DFT results

RhAu$_4$ (#71) by vdW-DF-cx => average volume per atom 16.7 Å3/atom
MgCdBe2Te4 (P3m1) by DFT (r2SCAN) => c$_{33}$ 109.0 GPa, c$_{44}$ 13.89 GPa, Poisson's ratio (Voigt–Reuss–Hill average) 0.312, longitudinal wave velocity of the polycrystalline aggregate 3.853 km/s, transverse wave speed c$_T$ in a polycrystalline solid 2.014 km/s, elastic Debye temperature θ$_D$ 220.0 K
YScAu$_2$Cd$_2$ (#123), (110) biaxial strain, ε$_∥$ = +3%, ε$_⊥$ = 0 by DFT (LDA) => density of states N(E) averaged over approximately E$_F$ ± 0.2 eV 0.537 states/eV per atom
body-centered cubic germanium (#229) by WC => density of states N(E) averaged over approximately E$_F$ ± 0.2 eV 0.491 states/eV per atom, mean magnitude of the group velocity on the Fermi surface 15.77 10⁵ m/s
K2SrCd2Te4 (C2/m), -0.8% biaxial strain in the (010) plane by PET-OMat-S (machine-learned potential) => strain energy per atom 0.524 meV atom⁻¹, mean in-plane normal stress in the tension-positive convention -0.275 GPa
Cs4Sn2Cl4IBr3 (Amm2) by vdW-DF-C09 => effective mass of electrons 0.27 m₀
VCo$_2$Ga (#225) by DFT (r2SCAN) => net magnetization 0.50 μ_B/atom [lab value: saturation moment per atom = 0.5 μB (2 K, vibrating sample magnetometry)]
C$_{10}$H$_8$ClN$_3$ (#2) by HSE06+D3(BJ) => lowest Γ-point phonon frequency excluding acoustic modes (imaginary reported as negative) 29.51 cm^-1